Computed values

DFT (r2SCAN) gives Cd<sub>3</sub>BeS<sub>2</sub>Se<sub>2</sub> in Cmm2 a compression modulus of 62 GPa.
EDIP (force field) predicts that 14H-silicon carbide (uniaxial strain ε = +1.6% along [1-100]) has a cell volume per atom of 10.5 Å³/atom. When unstrained SiC (P3m1) is measured, the volume is 10.35 Å³/atom (diffraction).
DFT (LDA) predicts that NaCl-type strontium sulphide has a Hill-averaged Poisson ratio of 0.238, a longitudinal sound velocity v<sub>l</sub> (polycrystalline) of 5.358 km/s, a polycrystalline shear wave velocity of 3.143 km/s and a Debye temperature Θ<sub>D</sub> from the average sound velocity of 350.9 K.
SevenNet-l3i5 (machine-learned potential) predicts that CdZn<sub>5</sub>O<sub>6</sub> in P-4m2 has an E<sub>form</sub> of -1.35 eV atom⁻¹.
PW91 gives PVSe<sub>4</sub> in P-6m2 an electronic density of states near the Fermi level (within about 0.2 eV) of 0.316 states/eV per atom, a near-E<sub>F</sub> spin polarization of -12.37 % and a largest single-site spin moment (m<sub>max</sub>) of 0.851 μB.
PBE+D3(BJ) gives V2Ti2S7Se in P3m1 (on the lattice of V2Sn2S7Se) a total magnetic moment per atom of 0.17 Bohr magnetons per atom.
DFT-PBEsol gives germanium-IV a cell volume per atom of 21.9 Å³/atom. Experimentally, Ge (Fd-3m) has a volume of 22.64 Å³/atom (298 K, diffraction).
DFT-PBEsol gives ScAlN<sub>2</sub> in Pmn2<sub>1</sub> (Pm-ordered, unlike-pair fraction 50%) (remark: doubtful: it includes the strain energy of another functional's geometry) an energy relative to the ordered P3m1 structure of -54.22 meV/atom.
hybrid DFT (HSE06) gives HfGe<sub>2</sub>TiO<sub>8</sub> in C2/m a calculated minimum direct band gap of 3.100 eV.
revPBE predicts that Mn<sub>6</sub>ZnGeC<sub>2</sub> in P4/mmm has a total magnetic moment per atom of 0.76 Bohr magnetons per atom.
RPBE predicts that TaSiC<sub>2</sub> in P3m1 (P3m1-ordered, unlike-pair fraction 38%) (remark: doubtful: it includes the strain energy of another functional's geometry) has an E<sub>form</sub> of 0.03 eV atom⁻¹.
GW (G0W0 from PBE) predicts that rock-salt cesium chloride (uniaxial strain ε = -1% along [110]) has a calculated minimum direct band gap of 7.609 eV. Experiment gives unstrained CsCl (Pm-3m) a band gap of 8.3 eV.
DFT (r2SCAN) predicts that cubic perovskite BTO (pressure: 4 GPa, initial space group: Imma) has an isotropic shear modulus μ (Hill approximation) of 126.6 GPa, an isotropic Young's modulus in the Voigt–Reuss–Hill (VRH) scheme of 313.2 GPa, a C<sub>11</sub> of 346.8 GPa, a C<sub>12</sub> of 124.4 GPa, a C<sub>44</sub> of 138.0 GPa and a relative enthalpy ΔH vs. the Pm-3m polymorph of -0.15 meV/atom. In the lab, BaTiO3 (P4mm) at ambient pressure shows a shear modulus of 38 GPa (ceramic, 298 K, about 99% dense, ultrasonic). In the lab, BaTiO3 (cubic, Pm-3m) at ambient pressure shows a Young's modulus of 120 GPa (ceramic, above Tc), a C11 of 214 GPa, a C12 of 140 GPa and a C44 of 119 GPa.
DFT-PBE predicts that Ba<sub>2</sub>CuTe<sub>3</sub> in P-6 (at p = 8 GPa) has a cell volume per atom of 35.2 Å³/atom.
PBE+D3(BJ) gives InB<sub>5</sub>N<sub>6</sub> in P-62m a density of 3.482 g/cm^3, a mean distance to the closest neighbouring atom of 1.518 angstrom, a lattice constant a of 4.651 angstrom, a c-axis lattice parameter of 6.439 angstrom and an avg. NN distance at the In site (3 neighbors) of 1.940 angstrom.
GFN1-xTB (tight binding) predicts that Si2C3 in I-4m2 has a cell volume per atom of 10.0 Å³/atom.
DFT (r2SCAN) gives Y<sub>2</sub>PN in P4/mmm an isotropic shear modulus μ (Hill approximation) of 84.37 GPa, an isotropic Young's modulus in the Voigt–Reuss–Hill (VRH) scheme of 202.2 GPa, a C<sub>11</sub> of 220.3 GPa, a C<sub>12</sub> of 65.23 GPa, a C<sub>13</sub> of 47.68 GPa and a C<sub>33</sub> of 242.6 GPa.
PET-OMAD-S (machine-learned potential) gives BaSnO<sub>2</sub> in P4mm ((001) in-plane biaxial strain of -2.25%, no out-of-plane cell relaxation) an elastic strain energy of 11.20 meV/atom and a ⟨σ<sub>∥</sub>⟩ (tension positive) of -4.811 GPa.
DFT-PBE predicts that Ta<sub>2</sub>AsP in Imm2 (uniaxial strain ε = +0.75% along [100]) has an elastic strain energy of 0.626 meV/atom and a uniaxial stress (tension positive) of 1.717 GPa.
DFT-PBEsol predicts that ScIn<sub>3</sub>O<sub>6</sub> in R32 (R32-ordered, unlike-pair fraction 50%) has a calculated electronic band gap of 1.72 eV.
revPBE+D3(BJ)-ATM gives scandium arsenate in I-4 a cell volume per atom of 20.4 Å³/atom.
DFT-PBEsol gives InAlO<sub>3</sub> in Cm a m<sub>e</sub>* of 0.26 m0.
SCAN gives Ga<sub>2</sub>AlN<sub>3</sub> in P3m1 (P3m1-ordered, unlike-pair fraction 17%) (remark: doubtful: it includes the strain energy of another functional's geometry) a ΔE relative to the P3m1 ordered structure (33% unlike pairs) of -0.012 meV/atom.
DFT-PBEsol predicts that Ga<sub>2</sub>In<sub>3</sub>AlN<sub>6</sub> in Pmm2 (at p = 4 GPa) has a cell volume per atom of 10.7 Å³/atom.